Computed values

CdPbS2 (P4/mmm), at 2 GPa
functional: DFT (LDA)
remark: without LO-TO splitting
top zone-centre optical mode: 231 cm-1

MoS8TaW2 (P3m1)
functional: GFN1-xTB (tight binding)
remark: doubtful: it relaxed to a cell whose proportions differ from the given one's by over 8%; without LO-TO splitting
top zone-centre optical mode: 445 cm-1

YGaN2 (P3m1)
functional: DFT (PBE)
remark: without LO-TO splitting
top zone-centre optical mode: 606 cm-1

CrTaO4 (chromium tantalate) (Pmn21)
functional: DFT (PBEsol)
remark: without LO-TO splitting
top zone-centre optical mode: 740 cm-1

Cs2SnGeI6 (P4/mmm)
functional: PET-MAD-S 1.6 (machine-learned potential)
remark: without LO-TO splitting
top zone-centre optical mode: 122 cm-1

2H-MoTe2 (P63/mmc), +2% uniaxial strain along [11-20], other dimensions held
functional: vdW-DF-cx
remark: without LO-TO splitting
top zone-centre optical mode: 286 cm-1
observed: unstrained MoTe2 (P63/mmc): highest zone-centre phonon = 290 cm⁻¹ (micro-Raman)

HfSSe3Sn, sheet
functional: PET-OMat-S+D3(BJ) (machine-learned potential)
remark: without LO-TO splitting
top zone-centre optical mode: 301 cm-1

O8SiTiZr2 (P-4m2)
functional: MACE-MPA-0 (machine-learned potential)
remark: without LO-TO splitting
top zone-centre optical mode: 690 cm-1

L10 NiFe (P4/mmm), -1.5% biaxial strain in the (100) plane
functional: DFT (PBEsol)
remark: without LO-TO splitting
top zone-centre optical mode: 316 cm-1

Si4TiV (F222)
functional: PET-OMat-S (machine-learned potential)
remark: without LO-TO splitting
top zone-centre optical mode: 455 cm-1

BaClSb (Cc), +0.5% uniaxial strain along [010]
functional: SevenNet-0+D3(BJ) (machine-learned potential)
remark: doubtful: it relaxed to a cell whose proportions differ from the given one's by over 8%; without LO-TO splitting
top zone-centre optical mode: 175 cm-1

CdN2Si (R3m), on the lattice of ZnSiN2
functional: PET-OMAD-S (machine-learned potential)
remark: without LO-TO splitting
top zone-centre optical mode: 1205 cm-1

Zn3SeTe2 (C222)
functional: PET-OMat-S (machine-learned potential)
remark: without LO-TO splitting
top zone-centre optical mode: 193 cm-1

2H-tungsten diselenide, -3.6% uniaxial strain along [0001], other dimensions held
functional: MACE-MPA-0+D3(BJ) (machine-learned potential)
remark: without LO-TO splitting
top zone-centre optical mode: 295 cm-1
observed: unstrained WSe2 (P63/mmc): highest zone-centre phonon = 310 cm⁻¹ (resonant Raman scattering)

IPdPtSb (P3m1)
functional: SevenNet-0 (machine-learned potential)
remark: without LO-TO splitting
top zone-centre optical mode: 146 cm-1

O6Si2Ti (C2), +1% biaxial strain in the (100) plane
functional: DFT (r2SCAN)
remark: without LO-TO splitting
top zone-centre optical mode: 1116 cm-1

CuGaO2 (copper gallium oxide) (Pna21)
functional: DFT (PBEsol)
remark: without LO-TO splitting
top zone-centre optical mode: 678 cm-1
observed: CuGaO2 (rhombohedral delafossite, R-3m): highest zone-centre phonon = 729 cm⁻¹ (Raman spectroscopy)

O2SeSrZr (P4/mmm)
functional: DFT (PBEsol)
remark: without LO-TO splitting
top zone-centre optical mode: 402 cm-1

HgZnSSe (P3m1)
functional: DFT (LDA)
remark: without LO-TO splitting
top zone-centre optical mode: 325 cm-1

MgC2 (I4/mmm)
functional: rSCAN
remark: without LO-TO splitting
top zone-centre optical mode: 1951 cm-1

PtS2 (platinum disulfide), sheet, +1.2% biaxial strain in its plane
functional: rSCAN
remark: without LO-TO splitting
top zone-centre optical mode: 332 cm-1

Al2GaInN4 (P3m1)
functional: MACE-MPA-0 (machine-learned potential)
remark: without LO-TO splitting
top zone-centre optical mode: 786 cm-1

Mo3S5Se3W (Pm)
functional: PET-OMat-S+D3(BJ) (machine-learned potential)
remark: without LO-TO splitting
top zone-centre optical mode: 445 cm-1

Pb2HfZrO6 (P4/mmm), at 5 GPa
functional: DFT (PBE)
remark: without LO-TO splitting
top zone-centre optical mode: 770 cm-1

AsSSe2Tl3 (Cm), -1.6% uniaxial strain along [001]
functional: DFT (PBE)
remark: without LO-TO splitting
top zone-centre optical mode: 328 cm-1

Al2AsGaSb2 (P3m1), +3% biaxial strain in the (10-10) plane
functional: DFT (r2SCAN)
remark: without LO-TO splitting
top zone-centre optical mode: 335 cm-1

MgP2O6 (P42/mnm)
functional: DFT (PBEsol)
remark: without LO-TO splitting
top zone-centre optical mode: 978 cm-1

Ga2SeS (P63mc), -2% uniaxial strain along [1-100]
functional: PBE+D3(BJ)
remark: without LO-TO splitting
top zone-centre optical mode: 340 cm-1
observed: unstrained GaSe0.5S0.5 (alloy, layered hexagonal, P63/mmc): highest zone-centre phonon = 340 cm⁻¹ (Raman spectroscopy)

MgZnO2 (R3m), -1.5% biaxial strain in the (10-10) plane
functional: DFT (PBEsol)
remark: without LO-TO splitting
top zone-centre optical mode: 554 cm-1

CdH2O2 (P-3m1), -1% uniaxial strain along [0001]
functional: DFT (LDA)
remark: without LO-TO splitting
top zone-centre optical mode: 3543 cm-1
observed: unstrained CdH2O2 (P-3m1): highest zone-centre phonon = 3607 cm⁻¹ (powder, infrared absorption)

SrTiO3 (STO) (P4mm)
functional: DFT (PBEsol)
remark: without LO-TO splitting
top zone-centre optical mode: 544 cm-1
observed: SrTiO3 (cubic perovskite, Pm-3m): highest zone-centre phonon = 546.1 cm⁻¹ (single crystal, 300 K, FTIR reflectivity)

ordered Hg0.5Zn0.5Se (R3m), +2% biaxial strain in the (0001) plane
functional: PET-OMat-S (machine-learned potential)
remark: without LO-TO splitting
top zone-centre optical mode: 193 cm-1